DFT results

NiSi2 in I4/mcm / r2SCAN / DOS near EF (about ±0.2 eV) 0.251 states/eV per atom
rutile NbO2 in #136 / PBE (remark: doubtful) / formation energy -2.54 eV per atom; vs experimental value: formation enthalpy = -797 kJ/mol (rutile type)
orthorhombic MnCoB2 in #31 / r2SCAN+rVV10 / magnetic moment 0.54 μ_B/atom; vs experimental value: Co0.5Mn0.5B (alloy, Pnma): saturation moment per atom = 0.4245 μB (VSM)
cubic Li3As in #225 / PET-OMAD-S (machine-learned potential) / volume 14.0 Å³/atom; vs experimental value: Li3As (P63/mmc): volume = 16.27 Å³/atom (diffraction)
Cd2ZnTe3 in Cm, -1% uniaxial strain along [001] / PBE / unit-cell edge length a 23.75 Å / lattice parameter b 4.596 Å / lattice constant c 7.857 Å / ρ 5.510 g/cm3 / mean nearest-neighbor separation 2.751 Å / minimum first-shell coordination distance d_min of Zn 2.679 Å
BaMoP2O8 in C2/m, -2% uniaxial strain along [001] / PBEsol (remark: doubtful) / DOS near EF (about ±0.4 eV) 0.239 states/eV per atom / spin polarisation in the vicinity of the Fermi level 98.92 %
h-BN-type MgO / PBE+D3(BJ) / theoretical smallest direct gap 3.178 eV; vs experimental value: MgO (rock salt, Fm-3m): band gap = 7.7 eV
hexagonal CdInNH2 in #187 / rev-vdW-DF2 / volume 15.8 Å³/atom
hexagonal LuAuGe in #186, -0.5% strain applied along the [0001] axis / PBE / unit-cell edge length a 4.452 Å / lattice constant c 7.135 Å / ρ 12.05 g/cm3 / mean nearest-neighbor separation 2.751 Å / minimum first-shell coordination distance d_min of Lu 2.944 Å / largest Lu–ligand distance in the first coordination shell 3.567 Å; vs experimental value: unstrained LuAuGe (P63mc): a = 4.377, c = 7.117 Å (single crystal, 295 K, single-crystal X-ray diffraction)
calcite-type MgCO3, +2% (0001) biaxial strain / PBE / energy relative to the unstrained structure 5.838 meV atom⁻¹ / ⟨σ∥⟩ (tension positive) 5.086 GPa
orthorhombic Li2Rh2NiSi2 in #55 / PBE / unit-cell edge length a 6.876 Å / lattice parameter b 9.755 Å / lattice constant c 2.821 Å
hexagonal NaTlO in #186, -0.5% (0001) biaxial strain / PBE0@PBE / theoretical smallest direct gap 3.358 eV
trigonal ordered ReS0.5Se1.5 in #164 / PBE (remark: doubtful: it includes the strain energy of another functional's geometry) / formation energy -0.10 eV per atom
hexagonal WReSe4 in #187 / rev-vdW-DF2 / unit-cell edge length a 3.302 Å / lattice constant c 12.94 Å / ρ 9.322 g/cm3 / mean nearest-neighbor separation 2.540 Å
orthorhombic TiMo2ReS8 in #44, +0.5% strain applied along the [100] axis / vdW-DF-C09 / DOS near EF (about ±0.4 eV) 0.187 states/eV per atom / energy relative to the unstrained structure 0.264 meV atom⁻¹ / applied uniaxial stress (σ > 0 for tension) 1.006 GPa
ZnCd3Se4 in P-43m / AM05 / CBM effective mass 0.06 m_0
NbWO4 in Cmmm, +2% biaxial strain in the (001) plane / PBE / unit-cell edge length a 7.177 Å / lattice parameter b 7.237 Å / lattice constant c 2.757 Å / ρ 7.902 g/cm3 / mean nearest-neighbor separation 2.031 Å / minimum first-shell coordination distance d_min of Nb 2.093 Å
CsCl-type TlI in Pm-3m / MACE-MPA-0 (machine-learned potential) / volume 39.6 Å³/atom; vs experimental value: volume = 36.99 Å³/atom (diffraction)
cubic perovskite CsGeCl3 / PBE / volume 30.4 Å³/atom
trigonal InGa3TeSe3 in #156, -0.8% (0001) biaxial strain / PBE+D3(BJ) / CBM effective mass 0.09 m_0
monoclinic ZrTi5N6 in #12, -1.2% strain applied along the [010] axis / PBEsol / unit-cell edge length a 13.20 Å / lattice parameter b 2.983 Å / lattice constant c 6.070 Å / ρ 5.919 g/cm3 / mean nearest-neighbor separation 2.083 Å / minimum first-shell coordination distance d_min of Zr 2.187 Å
orthorhombic GaNbO4 in #65, pressure: 15 GPa / PBEsol / volume 10.2 Å³/atom; vs experimental value: GaNbO4 (C2) at ambient pressure: volume = 12.59 Å³/atom (diffraction)
hexagonal ordered Si0.5Sn0.5 in #187 / LDA / volume 26.6 Å³/atom
cubic Cs2CuInI6 in #225, pressure: 4 GPa / r2SCAN (remark: without LO-TO splitting) / highest phonon wavenumber at q = 0 (without LO–TO splitting) 158 cm⁻¹